First-principles data

| crystal | space group | case | functional | remark | result | experiment |
|---|---|---|---|---|---|---|
| AsCaRh | P2_13 | - | rMS-RPBEl | - | mean atomic volume 22.0 Å^3/atom | - |
| BaSnO3 | R-3 | at 10 GPa | r²SCAN | - | theoretical minimum vertical band gap 4.054 eV | BaSnO3 (cubic perovskite, Pm-3m) at ambient pressure: smallest direct gap 3.5 eV (approximate) |
| AlCoRu6 | Pm-3 | - | r²SCAN | - | theoretical bandgap energy 0.00 eV | - |
| niobium monoarsenide | Cmcm | - | r²SCAN | - | unit cell dimension a 3.491 Å; b 9.337 Å; unit cell dimension c 12.67 Å; crystallographic density Dx 8.100 g cm⁻³; mean nearest-neighbor separation 2.610 Å | NbAs (tetragonal, I41md): density 7.93 g/cm³ |
| silicon(IV) selenide | P6_3/mmc | - | HISS | doubtful: it includes the strain energy of another functional's geometry | energy relative to the C2221 phase 589.3 meV per atom | - |
| Ba6Mn2N6O | R-3 | - | r²SCAN | - | magnetic moment 0.13 μB/atom | - |
| SrAl2SnO6 | R32 | - | r²SCAN | - | electron effective mass 0.32 m_e | - |
| hexagonal dilithium peroxide | P6_3/mmc | under uniaxial strain of -1.5% in the [1-100] direction | GLLB-SC | - | electron effective mass 0.99 m_e | - |
| A15 V3Au | Pm-3n | +1.5% biaxial strain in the (111) plane | HSE06 | - | electronic DOS in a window of about ±0.2 eV centered on the Fermi energy 0.613 states/eV per atom | - |
| O5Sr2Ti2 | P4/mmm | - | HSE12s | - | electronic DOS in a window of about ±0.2 eV centered on the Fermi energy 0.144 states/eV per atom; G_VRH 73.43 GPa; aggregate Young's modulus Y (VRH) 189.9 GPa; single-crystal elastic constant C11 360.6 GPa; single-crystal elastic constant C12 134.7 GPa; single-crystal elastic constant C13 81.10 GPa | - |
| Bi4S3 | R-3m | - | r2SCAN+D3(BJ) | - | ΔHf -0.31 eV/atom | - |
| C13H16Ru | P-1 | under 4 GPa pressure | SCAN+rVV10 | - | theoretical bandgap energy 3.40 eV | - |
| Co7Cu | Fm-3m | using the Pd7Cu cell parameters | PBEsol | - | mean nearest-neighbor separation 2.718 Å; Co-site bond length averaged over the 12 nearest neighbours 2.718 Å | - |
| W3Ta2TiAl2 | Pm | - | RPA@r2SCAN | - | ΔHf -0.09 eV/atom | - |
| GeTa | Fm-3m | - | AM05 | - | electronic DOS in a window of about ±0.2 eV centered on the Fermi energy 0.611 states/eV per atom; mean Fermi velocity ⟨vF⟩ 5.958 10⁵ m/s; G_VRH 65.19 GPa; aggregate Young's modulus Y (VRH) 172.8 GPa; single-crystal elastic constant C11 406.7 GPa; single-crystal elastic constant C12 44.45 GPa | - |
| Mg2Mo4NiRh5 | I4/mmm | +2% equibiaxial strain in (001), other strain components zero | PET-OMat-S (machine-learned potential) | - | ΔE vs. the undeformed cell 14.82 meV per atom; average in-plane stress (σxx + σyy)/2 (tensile > 0) 7.584 GPa | - |
| Ba3Ti2O7 | Imm2 | -3% biaxial strain in the (010) plane, other dimensions held | rSCAN | - | electron effective mass 0.65 m_e | - |
| Al3TaTi2 | Cmmm | - | PET-MAD-S 1.6 (machine-learned potential) | - | ΔHf -0.39 eV/atom | - |
| Al4AsInP4 | Imm2 | - | SevenNet-l3i5 (machine-learned potential) | - | mean atomic volume 22.4 Å^3/atom | - |
| O4Te3U4 | I4/mmm | under uniaxial strain of +4.5% in the [001] direction | PBEsol+SOC | doubtful | theoretical bandgap energy 0.00 eV | - |
| NbO2 | I41/a | - | r²SCAN | - | mean atomic volume 11.7 Å^3/atom | - |
| Ni3Pt5Si4 | C2 | - | PET-OMat-S (machine-learned potential) | - | bulk modulus B0 182 GPa | - |
| rock-salt magnesium telluride | - | - | HSE06 | - | theoretical bandgap energy 1.04 eV | MgTe (phase not stated): band gap 3.5 eV (approximate) |
| Ir2NpSi2 | P4/nmm | under uniaxial strain of +1.5% in the [001] direction | r²SCAN | not the ground state | magnetic moment 0.73 μB/atom | - |
| rutile tin(IV) oxide | P4_2/mnm | - | rigid-ion Morse (force field) | - | mean atomic volume 12.0 Å^3/atom | volume 11.91 Å³/atom (diffraction) |
| Cs2MgGeS4 | I-42m | - | PET-MAD-S 1.6 (machine-learned potential) | - | bulk modulus B0 26 GPa | - |
| BaBi2O6 | P-31m | - | MACE-MPA-0 (machine-learned potential) | - | single-crystal elastic constant C44 21.18 GPa; Poisson's ratio (Voigt–Reuss–Hill average) 0.323; polycrystalline P-wave velocity 3.818 km/s; polycrystalline transverse sound velocity 1.952 km/s; ΘD (elastic) 245.9 K | - |
| cubic perovskite barium titanium oxide | - | - | rigid-ion Morse (force field) | - | mean atomic volume 12.8 Å^3/atom | volume 13.61 Å³/atom (diffraction) |
| Zr4AsSe5 | C2/m | +1.2% biaxial strain in the (001) plane | PBEsol | - | mean atomic volume 23.1 Å^3/atom | - |
| C2N4Si | Pn-3m | biaxially strained by +2% in the (001) plane | PBEsol | - | mean atomic volume 21.2 Å^3/atom | - |
| C6H6S4 | P2_1 | - | HSE06+D3 | - | mean atomic volume 13.6 Å^3/atom | - |
| GeN8Si2Sn3 | Cm | under 2.5 GPa pressure | GW (G0W0 from r2SCAN) | - | theoretical bandgap energy 2.42 eV | - |